Benchmark for chalcopyrite AgInS2

Band gap: measured: 1.9 eV (chalcopyrite, 298 K, low-temperature form) | calculated: DFT-PBEsol 0.26 eV; PBEsol with ACBN0's U's, on the r2SCAN structure 1.12 eV; r2SCANh, on the r2SCAN structure 1.42 eV; DFT (LDA) 0.19 eV; revTPSS 0.51 eV; HISS 2.09 eV; DFT-r2SCAN 0.81 eV; HSE06, on the r2SCAN structure 1.47 eV; M06-SX 1.72 eV; mBJ 1.38 eV; mTASK 1.71 eV; LAK 1.17 eV; LAK, on the r2SCAN structure 1.18 eV; r2SCAN-L 0.71 eV
Bulk modulus: measured: 54.1 GPa (chalcopyrite) | calculated: WC 65.51 GPa; r2SCAN+rVV10 62 GPa; BEEF-vdW 46.95 GPa; r2SCAN+D3(BJ) 62.02 GPa; DFT-PBEsol 63.1 GPa; DFT-HSE06 56 GPa; PET-MAD-S 1.6 (machine-learned potential) 54.47 GPa; DFT-PBE 52.29 GPa; PET-OMAD-S (machine-learned potential) 60.61 GPa; DFT-r2SCAN 59 GPa
Lattice constant c: measured: 11.19 Å (chalcopyrite, L.T., 298 K) | calculated: RPBE 11.63 Å; revTPSS 11.33 Å; DFT-PBE 11.5 Å; DFT (LDA) 11.25 Å; rev-vdW-DF2 11.37 Å; DFT-HSE06 11.35 Å; BEEF-vdW 11.5 Å; PBE0 11.34 Å; r2SCAN+D4 11.27 Å; DFT-PBEsol 11.34 Å; DFT-r2SCAN 11.33 Å; r2SCAN+rVV10 11.26 Å; r2SCAN+D3 11.25 Å; AM05 11.38 Å
Lattice constant a: measured: 5.828 Å (chalcopyrite, L.T., 298 K); 5.87 Å (chalcopyrite); 5.876 Å (diffraction) | calculated: r2SCAN0 5.899 Å; r2SCAN+D4 5.875 Å; HSEsol 5.83 Å; DFT-PBE 5.926 Å; B3LYP 6.029 Å; optB86b-vdW 5.885 Å; DFT-HSE06 5.915 Å; revTPSS 5.91 Å; SCAN 5.873 Å; vdW-DF2 6.129 Å; DFT (LDA) 5.727 Å; DFT-PBEsol 5.801 Å; r2SCAN+D3 5.868 Å; DFT-r2SCAN 5.894 Å
Electron mobility at 300 K: measured: 150 cm²/(V s) (single crystal, 4e+15 carriers per cm³, n-type, annealed under minimum S or Se pressure); 64 cm²/(V s) (single crystal, 4e+15 carriers per cm³, 295 K, Hall mobility, Hall effect) | calculated: PBEsol on HSE06 bands + SOC 485.7 cm²/(V s)
Volume: measured: 24.16 Å³/atom (diffraction) | calculated: DFT-r2SCAN 24.62 Å³/atom; SevenNet-l3i5 (machine-learned potential) 25.29 Å³/atom; MACE-MPA-0+D3(BJ) (machine-learned potential) 24.35 Å³/atom; r2SCANh 24.56 Å³/atom; OFR2 24.1 Å³/atom; M06-SX 24.61 Å³/atom; TM 24.27 Å³/atom; PBE0 24.76 Å³/atom; SCAN 24.39 Å³/atom; DFT-PBEsol 23.85 Å³/atom; B3LYP 26.13 Å³/atom; vdW-DF-cx 24.17 Å³/atom; DFT (LDA) 23.31 Å³/atom; DFT-PBE 25.23 Å³/atom
Debye temperature: measured: 201 K (chalcopyrite) | calculated: DFT-PBE 210.8 K; BEEF-vdW 198 K; DFT-r2SCAN 203 K; DFT-PBEsol 210.9 K; PET-OMAD-S (machine-learned potential) 204.6 K; r2SCAN+D3(BJ) 195.9 K; PET-MAD-S 1.6 (machine-learned potential) 170.8 K; WC 198.3 K
Density: measured: 4.97 g/cm³ (chalcopyrite); 5 g/cm³ (chalcopyrite, low-temperature form); 4.92 g/cm³ (laforetite, given as specific gravity) | calculated: PBE0 4.81 g/cm³; r2SCAN+rVV10 4.91 g/cm³; DFT-HSE06 4.8 g/cm³; HSE06+D3 5.02 g/cm³; HSEsol 4.99 g/cm³; r2SCANh 4.85 g/cm³; DFT-PBEsol 4.993 g/cm³; DFT-r2SCAN 4.84 g/cm³; DFT-PBE 4.72 g/cm³
Melting point: measured: 1150 K (chalcopyrite) | calculated: DFT-r2SCAN 1204 K